formula, space group, case, theory, remark, result, experiment
InGa2BAsP3, "Cm, no. 8", -, vdW-DF2, -, directionally averaged hole effective mass (harmonic mean) 0.177 m0, -
Zr3S3Se2Te, "Cm, no. 8", ε_biax = -1.5% in the (001) plane, r2SCAN+D3(BJ), -, longest Se–X distance (X = first-shell neighbor) 2.703 Å; (001) out-of-plane strain 0.739 %, -
BaSrZnAl, "R3m, no. 160", -, HSE06 hybrid DFT, doubtful: it includes the strain energy of another functional's geometry, E_f -0.2 eV atom⁻¹, -
ordered Cs0.5Rb0.5HS, "Pm, no. 6", ε_biax = +0.75% in the (100) plane, DFT (PBEsol), -, lowest Γ-point phonon frequency excluding acoustic modes (imaginary reported as negative) 21.54 cm^-1, -
Cu2HgSnSe2Te2, Fmm2, -, DFT-LDA, -, density of electronic states g(E) within roughly 0.2 eV on either side of the Fermi level 0.099 states/eV per atom, -
BaScP, P4/nmm, -, MS-PBEl, -, density of electronic states g(E) within roughly 0.4 eV on either side of the Fermi level 0.880 states/eV per atom, -
C5H3ClN2O2, "P1, no. 1", 4 GPa, rVV10, -, calculated electronic band gap 2.1 eV, -
Zr3Pd4Bi2As2, I-42m, -, HSE06 hybrid DFT, -, directionally averaged hole effective mass (harmonic mean) 0.373 m0; enthalpy of mixing ΔH_mix from the I-42m end members Zr3Pd4As4 and Zr3Pd4Bi4 41.24 meV/atom, -
TiRh5, "Cmmm, no. 65", uniaxial strain ε = -1% along [001], WC, -, density of electronic states g(E) within roughly 0.2 eV on either side of the Fermi level 1.090 states/eV per atom, -
orthorhombic ZnGeN2, Pna21, -, PET-MAD-S 1.6 (machine-learned potential), -, volume per atom 11 Å^3/atom, volume = 11.40 Å³/atom (diffraction)
In2Ga2Al3Sb7, R3m, -, r2SCAN meta-GGA, -, calculated smallest valence-to-conduction band gap at the same k-point 0.224 eV, -
Ti2MoAl5, "Pmm2, no. 25", -, DFT (PBEsol), -, density of electronic states g(E) within roughly 0.2 eV on either side of the Fermi level 0.588 states/eV per atom; Hill shear modulus 74.17 GPa; VRH-averaged elastic modulus E 186.8 GPa; Poisson's ratio (Hill) 0.259; longitudinal wave velocity of the polycrystalline aggregate 7.187 km/s; S-wave velocity of the polycrystalline material 4.097 km/s, -
OsBiSb, Pmn21, -, PET-OMat-S+D3(BJ) (machine-learned potential), -, E_f 0.2 eV atom⁻¹, -
trigonal BaSi2, -, ε_biax = +1.5% in the (10-10) plane, SevenNet-0 (machine-learned potential), without LO-TO splitting, ω_max(Γ) 277 cm^-1, "BaSi2 (orthorhombic, Pnma): highest zone-centre phonon = 486 cm⁻¹ (film, Raman microscopy)"
ZrAuSn2, "P4/mmm, no. 123", -, TPSS, -, calculated electronic band gap 0.0 eV, -
Cu3AlNi2, "P3m1, no. 156", -, r2SCAN+rVV10, -, density of electronic states g(E) within roughly 0.2 eV on either side of the Fermi level 0.653 states/eV per atom; spin polarisation of the electronic states near the Fermi level -39.84 %; highest spin magnetic moment among all atomic sites 0.588 μB, -
Ga3AlP2Sb2, P3m1, -, optPBE-vdW, -, E_f -0.2 eV atom⁻¹, -
Sc2GeSb, "R-3m, no. 166", -, DFT (PBEsol), -, lowest Γ-point phonon frequency excluding acoustic modes (imaginary reported as negative) 127.8 cm^-1, -
NbInO2, "R-3m, no. 166", in the unit cell of VInO2, PBEsol+SOC, -, density of electronic states g(E) within roughly 0.2 eV on either side of the Fermi level 0.461 states/eV per atom, -
Sr2Mn2OTe2F2, "I4/mmm, no. 139", -, DFT (PBEsol), -, θ_D^el 296.4 K, -
LuInSe2, Cm, -, r2SCAN+SOC, -, volume per atom 28 Å^3/atom, -
Zn7S3Te4, "Imm2, no. 44", shear strain of +1.5% between the [001] and [100] directions, r2SCAN meta-GGA, without LO-TO splitting, ω_max(Γ) 322 cm^-1, -
SrLiZn, "P4/nmm, no. 129", -, HSE06 hybrid DFT, doubtful: it relaxed to a cell whose proportions differ from the given one's by over 8%, lowest Γ-point phonon frequency excluding acoustic modes (imaginary reported as negative) 68.53 cm^-1, -
B3N2P, "I-4m2, no. 119", 12 GPa, PET-MAD-S 1.6 (machine-learned potential), -, lowest Γ-point phonon frequency excluding acoustic modes (imaginary reported as negative) 379.1 cm^-1, -